DFT results

r2SCAN+D3(BJ) gives H12CuSnN2O6 (space group P-1) (-1.5% biaxial strain in the (100) plane) a m_h* (harmonic average over directions) of 2.467 m0, a highest spin moment of any atom of 0.647 μB, a strain energy E_s of 1.560 meV per atom and an average in-plane normal stress (+ tensile, − compressive) of -1.700 GPa.
PBEsol gives La4O4SSe (space group P2/m, no. 10) (biaxially strained by +2.4% in the (001) plane) a lattice constant a of 7.151 Å, a cell parameter along the b axis of 4.127 Å, a c-axis length of 6.838 Å, a ρ_calc of 6.013 g/cm3, a mean nearest-neighbour (NN) spacing of 2.529 Å and a minimum first-shell distance around Se of 3.067 Å.
rev-vdW-DF2 gives ordered Sn0.5Si0.5SeF (space group Pmn21, no. 31) (lattice fixed to that of SnSiS2F2) a theoretical VBM–CBM gap of 0.7 eV.
In the lab, NiFe (alloy, Fm-3m) shows an ordered moment of 2.6 μB (for Fe, neutron diffuse scattering). PBE predicts that NiFe (space group C2/m) has an electronic DOS in a window of about ±0.2 eV centered on the Fermi energy of 0.935 states/eV per atom, an average Fermi velocity of 2.743 10⁵ m/s, a spin polarization around the Fermi energy of -64.40 % and a highest spin moment of any atom of 2.630 μB.